KFe4Sb12 skutterudite: calculated and measured properties

### Bulk modulus
| source | value | notes |
|---|---|---|
| r²SCAN | 67 GPa | calculated |
| lab | 77 GPa | filled skutterudite, 300 K, high-pressure synchrotron powder XRD |

### Lattice constant a
| source | value | notes |
|---|---|---|
| PBE | 9.231 Å | calculated |
| lab | 9.199 Å | filled skutterudite |